Computed values

We ran r2SCANh on antimony incorporated on the arsenic sublattice (next to 4 Al) in Al₂BP₂As (P3m1) (site fraction 1/8) and found that its theoretical max. energy gap near E_F is 0.832 eV and its theoretical E_LUMO − E_HOMO is 0.832 eV.
When the hafnium titanium tin sulfide Hf₂TiSnS₈ (P3m1) is calculated with LDA, the theoretical max. energy gap near E_F is 0.402 eV and the theoretical E_LUMO − E_HOMO is 0.402 eV.
We ran HSE on silver incorporated on the strontium sublattice in strontium tin oxide Sr₂SnO₄ (Cmce) (site fraction 1/8) and found that its theoretical max. energy gap near E_F is 2.220 eV, its theoretical E_LUMO − E_HOMO is 1.698 eV, its total spin moment m_s of the cell is 1 Bohr magnetons and its largest atomic spin magnetic moment is 0.368 Bohr magnetons. As measured, undoped Sr2SnO4 (Cmce) has an optical gap of 4.6 eV (roughly, at an unstated temperature, by optical absorption).
When a neutral barium vacancy (9-fold site) in InBa₃Se₄Cl (I4/mcm) (36-atom simulation cell) is calculated with r²SCAN (remark: doubtful: the moment doesn't fit the electron count, so bands are partly filled on this k-mesh), the theoretical max. energy gap near E_F is 2.840 eV and the theoretical E_LUMO − E_HOMO is 0.000 eV.
We ran HSE on gallium incorporated on the indium sublattice (site 4 of 6) in In₆NP₃As₂ (Cm) (16.7% Ga substitution) and found that its theoretical max. energy gap near E_F is 0.560 eV and its theoretical E_LUMO − E_HOMO is 0.560 eV.
When tin incorporated on the gallium sublattice (site 1 of 5) in AlGa₅P₃As₃ (P3m1) (site fraction 1/15) is calculated with GGA-PBEsol, the theoretical max. energy gap near E_F is 0.854 eV and the theoretical E_LUMO − E_HOMO is 0.000 eV.
When Cd₆SSe₂Te₃ (P4̄m2) is calculated with TM, the theoretical max. energy gap near E_F is 0.662 eV and the theoretical E_LUMO − E_HOMO is 0.662 eV.
We ran HSEsol on ordered In₀.₂₅Ga₀.₇₅Se (Pmm2) and found that its theoretical max. energy gap near E_F is 1.055 eV and its theoretical E_LUMO − E_HOMO is 1.055 eV.
When In2SnTeO8 (Cmmm) is calculated with r2SCAN0, the theoretical max. energy gap near E_F is 3.602 eV and the theoretical E_LUMO − E_HOMO is 3.602 eV.
We ran HSE on germanium incorporated on the phosphorus sublattice (site 2 of 2) in Al₅GaP₃Sb₃ (Pmm2) (site fraction 1/6) and found that its theoretical max. energy gap near E_F is 0.618 eV and its theoretical E_LUMO − E_HOMO is 0.000 eV.
We ran HSE on cadmium incorporated on the lithium sublattice in lithium scandium hafnium oxide LiScHf₂O₆ (R3) (site fraction 1/4) and found that its theoretical max. energy gap near E_F is 5.883 eV and its theoretical E_LUMO − E_HOMO is 0.000 eV.
When the barium lead hafnium oxide BaPbHf₂O₆ (Amm2) is calculated with HSE, the theoretical max. energy gap near E_F is 5.105 eV and the theoretical E_LUMO − E_HOMO is 5.105 eV.